trigonal TaTiN in P31m; MACE-MPA-0 (machine-learned potential); lowest optical phonon at the zone centre (negative if imaginary) 104.2 cm⁻¹
monoclinic Sc4BiTe4 in C2/m; HSE06; formation energy -1.31 eV per atom
rhombohedral In2Ga3AsP4 in R3m; r2SCAN; volume 22.9 Å³ per atom
cubic AlSe (aluminum monoselenide) in Fm-3m, on the lattice of InSe; PBEsol+SOC; density of states within about 0.2 eV of the Fermi level 0.567 states/eV per atom; mean Fermi velocity 7.225 10⁵ m/s
zircon-type scandium vanadate in I41/amd, at 2 GPa; MACE-MPA-0 (machine-learned potential); volume 12.1 Å³ per atom [observed: ScVO4 (I41/amd) at ambient pressure: volume 11.72 Å³/atom (diffraction)]
D019 Ni3Sn; PET-OMAD-S (machine-learned potential) (remark: without LO-TO splitting); highest zone-center phonon frequency 272 cm⁻¹
tetragonal MnFe2Co3 in P4/mmm, +1.2% biaxial strain in the (110) plane; HSE06; net magnetic moment 2.39 μB per atom
cubic Na2Rh in Fm-3m, at 3 GPa; r2SCAN+SOC; density of states within about 0.2 eV of the Fermi level 1.302 states/eV per atom; largest spin moment on one atom 0.038 μB
rhombohedral Ge7S2SeTe4 in R3m; r2SCAN; lattice constant a 4.037 Å; lattice constant c 75.40 Å; density 5.439 g/cm³; mean distance to the nearest neighbour 2.705 Å
tetragonal Zr2TiAu in P4/mmm, +1.6% biaxial strain in the (100) plane; EAM (force field); volume 21.2 Å³ per atom
orthorhombic InAlO3 in Cmc21; rVV10; volume 12.6 Å³ per atom
inverse Heusler Mn2RuSn in F-43m, -1.5% biaxial strain in the (111) plane, other dimensions held; LDA; net magnetic moment 1.49 μB per atom